DFT results

At the PBEsol level, orthorhombic Ti5Zr in Amm2 shows a mean atomic volume of 18 A^3/atom.
According to PBEsol, trigonal Ge5SnS5Se in P3m1 (-4.5% biaxial strain in the (10-10) plane) (remark: doubtful: the cells may differ in a second way, such as a distortion that only some of them made, so their differences needn't come from the stated change) has a mean atomic volume of 20 A^3/atom.
According to r2SCAN, tetragonal Cd7STe6 in I-4m2 has a mean atomic volume of 34 A^3/atom.
At the LAK level, cubic Pd in Fm-3m shows a mean atomic volume of 16 A^3/atom. Measurements on it find a volume of 14.71 Å³/atom (diffraction).
At the HSE06 level, rhombohedral LiLa2FeO6 in R-3 (+0.75% uniaxial strain along [0001]) (remark: not the ground state) shows a mean atomic volume of 11 A^3/atom.
According to MACE-MPA-0 (machine-learned potential), orthorhombic Ta3V2Ni in Cmmm has a mean atomic volume of 15 A^3/atom.
At the MACE-MPA-0 (machine-learned potential) level, rhombohedral Ba2CaB6O12 in R-3 shows a mean atomic volume of 13 A^3/atom. In experiments on it, the volume is 12.48 Å³/atom (diffraction).
At the r2SCAN level, Zr2N2Te in Immm shows a mean atomic volume of 20 A^3/atom.
At the PBEsol level, orthorhombic ZrFe5B2 in Immm (no spin) shows a mean atomic volume of 10 A^3/atom.
According to HISS, tetragonal Cu8Ru in I4/mmm has a mean atomic volume of 12 A^3/atom.
According to PET-OMAD-S+D3(BJ) (machine-learned potential), triclinic C40H60N2O6 in P-1 (at 2 GPa) has a mean atomic volume of 7 A^3/atom. When C40H60N2O6 (P-1) at ambient pressure is measured, the volume is 8.25 Å³/atom (120 K, diffraction).
At the PBEsol level, monoclinic ordered Rb0.5Li1.5S in C2/m (+2.25% biaxial strain in the (100) plane) shows a mean atomic volume of 21 A^3/atom.
According to PBEsol, monoclinic ScRhCoSi2 in C2 (remark: doubtful: it relaxed to a cell whose proportions differ from the given one's by over 8%) has a mean atomic volume of 14 A^3/atom.
At the PET-OMAD-S (machine-learned potential) level, monoclinic Cu2HgPbS3Se in Cm shows a mean atomic volume of 22 A^3/atom.
At the r2SCAN level, trigonal Au4CuIn5 in P3m1 shows a mean atomic volume of 23 A^3/atom.
At the PBEsol level, orthorhombic V2NiAl2B2 in Cmmm (-1% biaxial strain in the (001) plane) shows a mean atomic volume of 10 A^3/atom.
At the PBEsol level, Sr5Pt2Sn in I4/mcm shows a mean atomic volume of 31 A^3/atom.
At the MACE-MPA-0 (machine-learned potential) level, cubic Ag4CuIn in F-43m shows a mean atomic volume of 20 A^3/atom.
At the PBEsol level, PtPd6Ag in P4/mmm shows a mean atomic volume of 15 A^3/atom.
At the EAM (force field) level, orthorhombic TiTaCo5Pt in Pmm2 shows a mean atomic volume of 13 A^3/atom.
At the PBEsol level, tetragonal Ti4TaGe5 in P4/mmm shows a mean atomic volume of 16 A^3/atom.
According to SCAN+rVV10, Hf4Se2TeS5 in Cm has a mean atomic volume of 24 A^3/atom.
At the MACE-MPA-0 (machine-learned potential) level, orthorhombic Mg2PdO3 in Immm shows a mean atomic volume of 10 A^3/atom.
According to PBEsol, Ba4YSbS8 in Cmmm has a mean atomic volume of 28 A^3/atom.
At the PET-MAD-S 1.6 (machine-learned potential) level, beta-CsPbBr3 shows a mean atomic volume of 41 A^3/atom. Measurements on CsPbBr3 (Pnma) find a volume of 39.66 Å³/atom (293 K, diffraction).
At the LDA level, cubic PdAl2 in Fm-3m shows a mean atomic volume of 17 A^3/atom.
According to CHGNet 0.3.0 (machine-learned potential), Mo2IrO6 in P-3m1 (at 2.5 GPa) (remark: not the ground state) has a mean atomic volume of 10 A^3/atom.
At the r2SCAN level, sigma-Ta2Al in P4_2/mnm (+1.2% biaxial strain in the (001) plane) shows a mean atomic volume of 17 A^3/atom.
According to rVV10, tetragonal S in I4/mmm has a mean atomic volume of 23 A^3/atom. Experiment gives S (Fddd) a volume of 25.76 Å³/atom (298 K, diffraction).
At the HSE06 level, orthorhombic ZrSeTe in I2_12_12_1 (+0.5% uniaxial strain along [010]) shows a mean atomic volume of 39 A^3/atom.
At the PBEsol level, hexagonal MgAu2Ga in P6_3/mmc shows a mean atomic volume of 18 A^3/atom. Experiment gives it a volume of 17.91 Å³/atom (297 K, diffraction).
According to PBEsol, rhombohedral Ga2Al5P4As3 in R3m (+1% biaxial strain in the (10-10) plane) has a mean atomic volume of 22 A^3/atom.